Crystal  Symmetry  System  Functional  Volume [Å³ per atom]  expt.
Cd3Pr  R-3m  (0001) in-plane biaxial strain of +1%  DFT (PBE)  25  -
Ag5InSn2  Pmm2  -  DFT (PBE)  21  -
lithium fluoride  Fm-3m  -  DFT (r2SCAN)  8  volume = 8.17 Å³/atom (diffraction)
CsTlBrF2  Imm2  uniaxial [001] strain of +2%  DFT (LDA)  25  -